Computed values

| Formula | Space group | System | Theory | Result | observed |
|---|---|---|---|---|---|
| hexagonal ZrSiC$_{2}$ | P6$_{3}$mc, No. 186 | - | SevenNet-0 (machine-learned potential) | bulk elastic modulus 183 GPa | - |
| Ba2InSbS5 | Cmc21 | - | PBEsol | V/N 26 A^3/atom | - |
| monoclinic MgCdZn$_{2}$O$_{4}$ | Pm, No. 6 | +1% strain applied along the [001] axis | LDA | V/N 12 A^3/atom | - |
| trigonal SiC | P3m1, No. 156 | under biaxial strain of -1.5% in the (0001) plane | PBEsol | V/N 10 A^3/atom | unstrained SiC (24-layer polytype, R3m): volume 10.37 Å³/atom (diffraction) |
| SrZn2Ge2 | I4/mmm | -2% biaxial strain in the (001) plane | PBE | average DOS within approximately ±0.2 eV of the Fermi level 0.320 states/eV per atom; E$_{strain}$ 4.934 meV atom⁻¹; mean biaxial stress (tension positive) -1.771 GPa | - |
| tetragonal PdNi$_{3}$ | P4/mmm, No. 123 | -3.6% strain applied along the [110] axis | AM05 | computed energy gap 0.0 eV | - |
| monoclinic MgZn$_{3}$O$_{4}$ | Cm, No. 8 | -0.5% strain applied along the [001] axis | PBE | conduction-band effective mass 0.21 m_0 | - |
| TiV2NbO8 | Cmmm | - | PBEsol | V/N 10 A^3/atom | - |